DFT results

HSE06 gives Sc2AlTl in Fm-3m a theoretical E_g of 0.0 eV. GW (G₀W₀@r²SCAN) predicts that TiSi3O8 in Cmmm has a theoretical E_g of 4.2 eV. In experiments on GeO2 (rutile, P42/mnm), the band gap is 4.68 eV (10 K, optical absorption). r²SCAN+D3(BJ)-ATM gives GeO2 in C2/c a theoretical E_g of 4.2 eV. HSE06 gives BaGeAs2O8 in C2/m (-0.5% biaxial strain in the (001) plane) a theoretical E_g of 5.2 eV. PBEsol gives CaSb2SnO6 in R3 (+1.5% shear strain between [1-100] and [0001]) a theoretical E_g of 3.1 eV. rev-vdW-DF2 predicts that TaNbW2Mo8 in P-1 (+2.4% biaxial strain in the (100) plane) has a theoretical E_g of 0.0 eV. Measurements on unstrained CsSnCl3 (cubic perovskite, Pm-3m) find a band gap of 2.83 eV (powder, 300 K, UV-visible diffuse reflectance). LDA predicts that CsSnCl3 in I4/mcm (on the lattice of CsSnBr3) has a theoretical E_g of 1.0 eV. HSE06 gives Ge3SiO8 in C2/m a theoretical E_g of 4.4 eV. Measurements on LiO (P63/mmc) find an optical gap of 3.0 eV (powder, 295 K, UV/Vis diffuse reflectance). HSE06 predicts that hexagonal LiO in P63/mmc has a theoretical E_g of 4.2 eV. SOGGA11-X gives Cd3HgSTe3 in P3m1 (-1.5% uniaxial strain along [11-20]) a theoretical E_g of 2.1 eV. Experimentally, unstrained BN (zincblende, F-43m) has a band gap of 6.4 eV (300 K). HSE06 gives cubic BN (+2.4% uniaxial strain along [001], other dimensions held) a theoretical E_g of 5.5 eV. HSE06+D3(BJ) predicts that Zn3Sb6Se2S in Cm has a theoretical E_g of 0.5 eV. HISS predicts that ordered Ge0.4Si0.6 in Imm2 has a theoretical E_g of 1.2 eV. HSE06 predicts that ordered Cd0.5Hg0.5Se0.5Te0.5 in R3m (+2% biaxial strain in the (0001) plane) has a theoretical E_g of 0.2 eV. r2SCAN gives Ir2Cu5 in C2/m a theoretical E_g of 0.0 eV. HISS+SOC predicts that Ru2CuAl3 in Cmmm has a theoretical E_g of 0.0 eV. HSE06 gives ordered Ga0.4Al0.6As in I-4m2 a theoretical E_g of 2.0 eV. PBEsol gives ordered Sc0.5Ga0.25Al0.25N in I-4 (+1.6% biaxial strain in the (001) plane) a theoretical E_g of 2.7 eV. PBEsol+D3(BJ) predicts that CuGaBr4 in C2 has a theoretical E_g of 1.6 eV. r²SCAN+SOC predicts that LaRh2Si2N in I4/mmm has a theoretical E_g of 0.0 eV. Measurements on YTaO4 (phase not stated) find an optical gap of 5.0 eV (luminescence excitation spectrum). LAK gives YTaO4 in P4/nbm a theoretical E_g of 5.0 eV. AM05 gives Ba3S2Te in P-3m1 a theoretical E_g of 1.5 eV. In experiments on unstrained Y2O3 (Ia-3), the band gap is 5.6 eV (approximate). LDA gives hexagonal Y2O3 in P-3m1 (+2.4% biaxial strain in the (0001) plane, other dimensions held) a theoretical E_g of 3.9 eV. HSE03 predicts that TiAl2 in Cmmm (-1% biaxial strain in the (100) plane) has a theoretical E_g of 0.0 eV. As measured, TiO2 (phase not stated) has a band gap of 3.2 eV. PBEsol+DMFT predicts that TiO2 in Pmmn has a theoretical E_g of 4.4 eV. HISS predicts that CaCu2SiSe4 in I-42m has a theoretical E_g of 2.9 eV. HSE06 predicts that In5GaAs3PSb2 in P1 (-1.2% biaxial strain in the (010) plane) has a theoretical E_g of 0.4 eV. HSE06 predicts that Ag3SbS2Se2 in C2 has a theoretical E_g of 1.0 eV. HSE06 gives SrMoF6 in P312 (-0.8% biaxial strain in the (11-20) plane) a theoretical E_g of 2.3 eV. In the lab, unstrained AlAs (F-43m) shows a band gap of 2.16 eV (298 K). PBEsol predicts that zinc-blende AlAs in F-43m (+0.75% biaxial strain in the (110) plane) has a theoretical E_g of 1.3 eV. When In0.25Ga0.75As (alloy, F-43m) is measured, the band gap is 1.18 eV (film, strained on GaAs, optical measurement). revPBE0 gives ordered In0.25Ga0.75As in Pm a theoretical E_g of 1.5 eV. HSE06+D3(BJ) gives MgVI4 in R-3m (+1.2% uniaxial strain along [11-20]) (remark: doubtful: the k-points may have missed a band edge, or a crossing of bands) a theoretical E_g of 3.5 eV.